crystal	space group	case	functional	remark	result	observed
rhombohedral BrCa4IN2	R-3m, rhombohedral	-	PBEsol	-	elastic Debye temperature 371.3 K	-
rhombohedral C5Pb2Si5Sn2	R3m, rhombohedral	on the lattice of Ge2Si5C5Sn2	r²SCAN	-	mean distance to the nearest neighbour 2.004 Å; mean distance from the Pb site to its 4 nearest neighbours 2.496 Å	-
orthorhombic As4PSc5	Immm, orthorhombic	-	r²SCAN	-	volume 20 Å³/atom	-
Dy2BiO2	I4/mmm	at 5 GPa	PBEsol+SOC	-	calculated band gap 0.0 eV	Dy2BiO2 (ThCr2Si2 type, I4/mmm) at ambient pressure: band gap = 0 eV (a metal, no gap)
monoclinic S	C2/c, monoclinic	-	HSE06+D3	-	volume 28 Å³/atom	S (Fddd): volume = 25.76 Å³/atom (298 K, diffraction)
cubic Ba4Fe	Pm-3m, cubic	-	r²SCAN	-	net magnetic moment 0.4 μB/atom	-
monoclinic Mo4NiPt	Pm, monoclinic	on the lattice of Ru4PtNi	r²SCAN	-	mean distance to the nearest neighbour 2.612 Å; mean distance from the Mo site to its 12 nearest neighbours 2.667 Å	-
tetragonal CuPd2Zr	I4/mmm, tetragonal	-	PBEsol	-	lowest optical phonon at the zone centre (negative if imaginary) 140.9 cm⁻¹	-
tetragonal Co3Fe5NiPt	P4mm, tetragonal	-	WC	-	calculated band gap 0.0 eV	-
orthorhombic FeMg3O4	Cmmm, orthorhombic	-	PET-OMat-S (machine-learned potential)	not the ground state	volume 10 Å³/atom	-
orthorhombic CsI10P2Rb3	Pmm2, orthorhombic	-	r²SCAN	-	density 3.855 g/cm³; mean distance to the nearest neighbour 3.018 Å; lattice constant a 8.506 Å; lattice constant b 8.519 Å; lattice constant c 10.23 Å; mean distance from the I site to its first shell of neighbours 2.754 Å	-
C7H3F2As	P21/m	-	rVV10	-	mean electron effective mass 2.62 m_e	-
trigonal CaO6PPd	P312, trigonal	-1.2% biaxial strain in the (0001) plane	r²SCAN	-	energy relative to the unstrained cell 3.783 meV/atom; mean in-plane stress, positive in tension -4.445 GPa	-
PdPtZnTe6	P312	-	MS-B86bl	doubtful: it includes the strain energy of another functional's geometry	formation energy -0.3 eV/atom	-
monoclinic I5KZn2	C2, monoclinic	-	SCAN	-	mean electron effective mass 0.40 m_e	-
tetragonal Al2Zn5	I4/mmm, tetragonal	at 2.5 GPa	SevenNet-l3i5 (machine-learned potential)	-	volume 16 Å³/atom	-
Au3Cu2	R-3m	on the lattice of Pd3Cu2	HSE06	-	density of states within about 0.2 eV of the Fermi level 0.217 states/eV per atom	-
NbW	Cmmm	-	MS2	doubtful	energy relative to the Fd-3m order 15.03 meV/atom	-
tetragonal Co3MoPt3Ti	P-4m2, tetragonal	-	r²SCAN	-	density of states within about 0.2 eV of the Fermi level 0.685 states/eV per atom; spin polarisation near the Fermi level -26.01 %; largest spin moment on one atom 1.837 μB	-
Cs2BaSrTe2F2	P4mm	at 3 GPa	GW (G0W0@HSE06)	-	calculated smallest direct gap 2.642 eV	-
Fe4Si3Ge3	C222	+1.5% uniaxial strain along [001]	TPSSh	-	calculated band gap 0.7 eV	-
CdAs2	I4122	-	r²SCAN	-	volume 25 Å³/atom	-
rhombohedral CrN5W3Zr	R3m, rhombohedral	-	TM	doubtful	density of states within about 0.2 eV of the Fermi level 0.417 states/eV per atom	-
VTi2Si3C6	P3m1	+2% uniaxial strain along [11-20], other dimensions held	r²SCAN	-	density of states within about 0.4 eV of the Fermi level 0.285 states/eV per atom; energy relative to the unstrained cell 5.036 meV/atom; uniaxial stress, positive in tension 7.045 GPa	-
cubic Ba6O8Sn	Fm-3m, cubic	-	r²SCAN	-	formation energy -2.6 eV/atom	-
orthorhombic Sn3Ta2Ti3Zr	Amm2, orthorhombic	-	PBEsol	-	elastic Debye temperature 271.3 K	-
triclinic C5H10N10S2	P-1, triclinic	-	rVV10	doubtful: two programs disagree under rVV10	hole mass (harmonic mean over directions) 6.164 m_e	-
orthorhombic GaIr	Pnma, orthorhombic	-	WC	-	calculated band gap 0.0 eV	-
orthorhombic Ag3AlF8	C222, orthorhombic	-2% uniaxial strain along [100]	PBEsol	-	density of states within about 0.4 eV of the Fermi level 0.519 states/eV per atom; energy relative to the unstrained cell 0.828 meV/atom; uniaxial stress, positive in tension -0.556 GPa	-
trigonal Co4In3SbSn2	P3m1, trigonal	-	OFR2	-	formation energy 0.1 eV/atom	-
rhombohedral GeILaZn	R-3m, rhombohedral	+3.6% biaxial strain in the (0001) plane, other dimensions held	vdW-DF-C09	-	calculated smallest direct gap 0.443 eV	-
monoclinic CGeW4	P2/c, monoclinic	-	PBEsol	-	density of states within about 0.4 eV of the Fermi level 0.518 states/eV per atom	-